With SevenNet-l3i5 (machine-learned potential), we obtain for ordered CdS0.25Se0.25Te0.5 (P3m1, No. 156) (P3m1 order with 10% unlike pairs) an energy per atom referenced to the P3m1-ordered phase with 20% unlike pairs of 0.372 meV per atom. Calculations on Janus SnSSe (P3m1, No. 156) with PBE+D3(BJ) yield a bulk modulus B_0 of 35 GPa. Experimentally, unstrained EuMg2Bi2 (P-3m1) has a band gap of 0.3 eV (powder, thermal gap from Arrhenius fit of intrinsic resistivity). With PBEsol, we obtain for EuMg2Bi2 (P-3m1) (+2.4% biaxial strain in the (0001) plane, other dimensions held) a calculated band gap of 0.0 eV. With PBEsol, we obtain for rorisite (CaFCl) (P4/nmm, No. 129) a bulk modulus B_0 of 60 GPa. Calculations on full-Heusler NbFe2Al (Fm-3m, No. 225) with PBE (remark: without LO-TO splitting) yield a highest optical phonon frequency at Γ of 333 cm-1. Calculations on YAl4BN6 (P3m1, No. 156) (at 12 GPa) with r²SCAN yield an orientationally averaged effective hole mass (harmonic average) of 1.016 mₑ. Calculations on Si2GeO6 (C222, No. 21) (+0.8% biaxial strain in the (001) plane) with PET-OMat-S (machine-learned potential) yield an energy relative to the unstrained structure of 0.706 meV per atom and an average in-plane normal stress (+ tensile, − compressive) of 0.956 GPa. Calculations on WSnS3Se (P3m1, No. 156) (+2% biaxial strain in the (0001) plane) with vdW-DF-C09 yield a density of states within about 0.2 eV of the Fermi energy of 0.259 states/eV per atom. Calculations on Ti2NbVN4 (Pmmm, No. 47) (-3% biaxial strain in the (001) plane) with GFN1-xTB (tight binding) yield an energy relative to the unstrained structure of 22.15 meV per atom and an average in-plane normal stress (+ tensile, − compressive) of -13.85 GPa. Calculations on a 2D slab of ordered NbSe0.5Te1.5 (-0.8% uniaxial strain along a shortest lattice vector) with r²SCAN yield a density of states within about 0.2 eV of the Fermi energy of 0.685 states/eV per atom, an energy relative to the unstrained structure of 0.808 meV per atom and a uniaxial membrane stress (negative in compression) of -0.592 N/m. Calculations on ordered Ag2Sb0.5As0.5 (P4mm, No. 99) with PBE yield a density of states within about 0.2 eV of the Fermi energy of 0.424 states/eV per atom. With PET-OMAD-S (machine-learned potential), we obtain for CoN (F-43m, No. 216) (-2.4% uniaxial strain along [111]) a cell volume per atom of 9 Å³ per atom. With PW91, we obtain for Cs2TlLaCl6 (Fm-3m, No. 225) an orientationally averaged effective hole mass (harmonic average) of 0.628 mₑ. Calculations on InGaAlSb3 (P3m1, No. 156) with PBEsol (remark: doubtful) yield a polycrystalline shear modulus in the Voigt-Reuss-Hill approximation of 20.54 GPa, a VRH-averaged elastic modulus E of 54.01 GPa, a C11 of 76.01 GPa, a C12 of 43.28 GPa, a C13 of 26.52 GPa and a C33 of 92.66 GPa. Calculations on In2MnSnTe4 (I-42m, No. 121) (-1.6% biaxial strain in the (001) plane) with PBEsol yield a cell volume per atom of 29 Å³ per atom. With PET-MAD-S 1.6 (machine-learned potential), we obtain for ZrWS2 (Pmm2, No. 25) a bulk modulus B_0 of 166 GPa. Calculations on In5GaAs6 (Cm, No. 8) with PBE yield a length of lattice vector a of 7.476 angstrom, a lattice parameter b of 12.95 angstrom, a cell parameter along the c axis of 7.478 angstrom, a D_calc of 5.318 g/cm³, a mean nearest-neighbour (NN) spacing of 2.599 angstrom and a conventional-cell β of 109.4 °. With SCAN, we obtain for CoRu3Ge2Si2 (Pm, No. 6) a net magnetic moment μ of 0.1 Bohr magnetons per atom. With HSE06@PBE, we obtain for AsP4TaO10 (Pc, No. 7) a calculated band gap of 3.2 eV. Calculations on MgSe (P6_3mc, No. 186) with r²SCAN+D4 yield a cell volume per atom of 26 Å³ per atom. With PBE, we obtain for FeAlNP (P3m1) (on the lattice of FeAlNAs) a density of states within about 0.2 eV of the Fermi energy of 0.742 states/eV per atom, a mean Fermi speed of 2.636 10⁵ m/s, a spin polarisation in the vicinity of the Fermi level of -39.38 % and a largest on-site spin moment of 3.365 Bohr magnetons. Calculations on HfCo6Ge3Si3 (P-6m2, No. 187) with MACE-MPA-0 (machine-learned potential) yield a C44 of 89.62 GPa, an isotropic Poisson ratio (VRH) of 0.279, a longitudinal sound speed in the polycrystalline material of 6.319 km s⁻¹, a transverse acoustic velocity v_T in polycrystalline form of 3.498 km s⁻¹ and a Debye temperature Θ_D from the average sound velocity of 498.0 K. Calculations on Sr2TiRuO6 (I4/m, No. 87) (-2.4% biaxial strain in the (100) plane) with PBE yield a cell parameter along the c axis of 7.731 angstrom, a D_calc of 5.840 g/cm³, a mean nearest-neighbour (NN) spacing of 2.087 angstrom, a minimum distance from O to its nearest neighbors of 1.917 angstrom, a largest O–ligand distance in the first coordination shell of 1.981 angstrom and a strain component in the direction normal to (100) of 1.980 %. Calculations on Fe2PtNi (Pmmm) with MACE-MPA-0 (machine-learned potential) yield a bulk modulus B_0 of 189 GPa.